| Compound | Symmetry | Case | Method | Result | observed |
|---|---|---|---|---|---|
| alpha-Ti | P63/mmc | +0.5% biaxial strain in the (10-10) plane | r2SCAN meta-GGA | DOS within ~0.2 eV of EF 0.944 states/eV per atom; average Fermi velocity 3.075 10⁵ m/s; isotropically averaged Drude plasma energy 3.872 eV; directionally averaged resistivity–mean free path product 12.09 10⁻¹⁶ Ω m²; ΔE vs. the undeformed cell 0.582 meV per atom; mean biaxial stress (tension positive) 0.998 GPa | unstrained Ti (P63/mmc): plasma energy = 2.52 eV (Drude fit by eye to infrared optical constants) |
| Sm₆Zn₂CuAl₃ | #65 | - | PET-OMat-S (machine-learned potential) | transverse wave speed cT in a polycrystalline solid 1.879 km/s; Debye temperature ΘD from the average sound velocity 216.4 K | - |
| Mg2Zn2SeS3 | C2 | - | BEEF-vdW | calculated lowest direct band-gap energy E_dir 2.511 eV | - |
| TaGeP | #129 | - | HSE06 hybrid DFT | lowest zone-center optical phonon frequency (negative if imaginary) 84.67 cm-1 | - |